First-principles data

We ran PW91 on thallium indium sulfide-III and found that its calculated band gap is 0.2 eV. Experiment gives TlInS2 (monoclinic layered, C2/c) a band gap of 2.23 eV (300 K, optical measurements).